Calculated properties

Formula, Space group, System, Functional, Remark, Result, experiment
Sr2As2O2Te2Se, C2/m, -, r2SCAN+D3(BJ), -, computed band gap 0.91 eV, -
ordered Cd0.5Zn0.5SiSbP, C2, -, r2SCAN, -, mean electron effective mass 0.17 m_e, -
YPd, Cmcm, +1.2% uniaxial strain along [010], HSE03, -, computed band gap 0.00 eV, -
Y2CuLiC, P4/mmm, -, r2SCAN, -, density of states within about 0.4 eV of the Fermi level 0.740 states/eV per atom; highest zone-centre vibration of the computed cell 654.4 cm⁻¹, -
TaWS3Te, P3m1, +2% uniaxial strain along [1-100], r2SCAN+D3(BJ), -, "density of states within about 0.2 eV of the Fermi level 0.428 states/eV per atom; energy relative to the unstrained cell 4.756 meV/atom; uniaxial stress, positive in tension 3.666 GPa", -
NaNiO2, P21/c, -, BEEF-vdW, -, volume 10.3 Å³/atom, NaNiO2 (C2/m): volume 9.98 Å³/atom (diffraction)
ordered BaTeSe0.5S0.5, P1, -2.4% biaxial strain in the (001) plane, evGW0@r2SCAN, -, computed band gap 1.78 eV, -
ordered CuInS1.5Te0.5, C2, +3.6% shear strain between [100] and [010], PBEsol, -, lowest optical phonon at the zone centre (negative if imaginary) 63.56 cm⁻¹, -
HfW2O8, P-3m1, -, r2SCAN+rVV10, doubtful: it relaxed to a cell whose proportions differ from the given one's by over 8%, formation energy -2.67 eV/atom, -
ordered Mg0.25Zn0.75Se0.5Te0.5, P3m1, -, SevenNet-0 (machine-learned potential), -, shear modulus (Hill average) 16.40 GPa; Young's modulus (Hill average) 43.91 GPa; elastic constant C11 67.13 GPa; elastic constant C12 35.90 GPa; elastic constant C13 29.51 GPa; elastic constant C33 84.12 GPa, -
BaSrZnGe, Amm2, -, HSE06, -, transverse speed of sound in a polycrystal 1.924 km/s; elastic Debye temperature 197.5 K, -
SnGeSiO6, P312, -4.5% biaxial strain in the (0001) plane, optB88-vdW, -, volume 9.4 Å³/atom, -
SrLaAgIn, F-43m, -, WC, -, volume 29.1 Å³/atom, -
Sr2SbSnP, P21/m, -, PBEsol, -, mean electron effective mass 0.17 m_e, -
ordered ZnSn0.5Ge0.5O3, R3, -, HLE16, -, hole mass (harmonic mean over directions) 3.701 m_e, -
MoP, P-6m2, +0.75% shear strain between [11-20] and [1-100], mBEEF, -, "density of states within about 0.2 eV of the Fermi level 0.378 states/eV per atom; mean Fermi velocity 6.296 10⁵ m/s; Drude plasma energy (mean over directions) 5.443 eV; resistivity times mean free path, ρλ (mean over directions) 11.55 10⁻¹⁶ Ω m²", -
Cd2PbO4, C2/m, -, r2SCAN, doubtful, mean electronic relative permittivity 6.465; long-wavelength refractive index (mean over directions) 2.543, -
LiCu2PSe4, I-42m, -, r2SCAN, -, lowest optical phonon at the zone centre (negative if imaginary) 49.93 cm⁻¹, -
CdBe3S3Se, Pmm2, -3% uniaxial strain along [100], PBEsol, without LO-TO splitting, highest zone-center phonon frequency 626 cm-1, -
RbIrS2, R3m, -, r2SCAN, -, lowest optical phonon at the zone centre (negative if imaginary) 78.14 cm⁻¹; mean electronic relative permittivity 7.748; long-wavelength refractive index (mean over directions) 2.784, -
Ag2TlBSe4, I-4, -, PET-OMAD-S (machine-learned potential), -, volume 23.3 Å³/atom, -
Ca2ZnO3, Cc, -, PBEsol, -, lowest optical phonon at the zone centre (negative if imaginary) 74.37 cm⁻¹; mean electronic relative permittivity 3.697; long-wavelength refractive index (mean over directions) 1.923, -
Rb2Na2HgP2, R-3m, -, PBEsol, -, mean electron effective mass 0.28 m_e, -
ordered YSb0.75As0.25, Pm-3m, -, HSE06, doubtful: it includes the strain energy of another functional's geometry, formation energy -1.47 eV/atom, -
ScZrV2P2, I4mm, -, OFR2, -, volume 15.2 Å³/atom, -
ordered MnS0.25Se0.25Te0.5, R3m, on the lattice of Zn4SSeTe2, LDA, -, computed band gap 0.00 eV, -
Ti4Co3Cu, Pmmm, +1.5% shear strain between [100] and [010], EAM (force field), -, lowest optical phonon at the zone centre (negative if imaginary) 19.42 cm⁻¹, -
Zr2MoPt, Fm-3m, -, PBEsol+SOC, -, computed band gap 0.00 eV, -
VTiCN, P2/m, -, PBEsol, -, volume 9.0 Å³/atom, -
TaAu, P4/mmm, -, HSE12, -, density of states within about 0.2 eV of the Fermi level 0.471 states/eV per atom; mean Fermi velocity 8.340 10⁵ m/s, -
BiGaTeO6, P312, -, PBEsol, -, lowest optical phonon at the zone centre (negative if imaginary) 105.0 cm⁻¹; mean electronic relative permittivity 5.215; long-wavelength refractive index (mean over directions) 2.284; birefringence (extraordinary less ordinary index) 0.012, -
Ta4Nb3, I4/mmm, -, r2SCAN, -, lattice constant a 3.307 Å; lattice constant c 23.10 Å; density 13.18 g/cm³; mean distance to the nearest neighbour 2.859 Å, -